Simulation summary

In the lab, SiC (P63mc) shows a volume of 10.36 Å³/atom (6-layer polytype, diffraction). Calculations on 6H-SiC (P63mc) with PBEsol+D3(BJ) yield a volume of 10 Å³/atom.

Calculations on V2MoMn (F-43m) with HSE03 yield a density of states within about 0.2 eV of the Fermi level of 0.545 states/eV per atom and a mean Fermi velocity of 5.206 10⁵ m/s.

With HSE12s, we obtain for Pd3Zn (P-6m2) a density of states within about 0.2 eV of the Fermi level of 0.381 states/eV per atom and a mean Fermi velocity of 6.844 10⁵ m/s.

With r2SCANh, we obtain for CdZnGe2As4 (I-4) a calculated smallest direct gap of 0.840 eV.

With PET-OMat-S (machine-learned potential), we obtain for Ti3In (I4/mmm) a volume of 18 Å³/atom.

Calculations on Ga2AlBP4 (P-42m) with LDA yield a calculated smallest direct gap of 1.054 eV.

Calculations on ZnPt5P (P4/mmm) with r²SCAN yield a volume of 15 Å³/atom.

With PBEsol, we obtain for CaPtSe6 (P-1) (remark: without LO-TO splitting) a highest zone-center phonon frequency of 250 cm-1.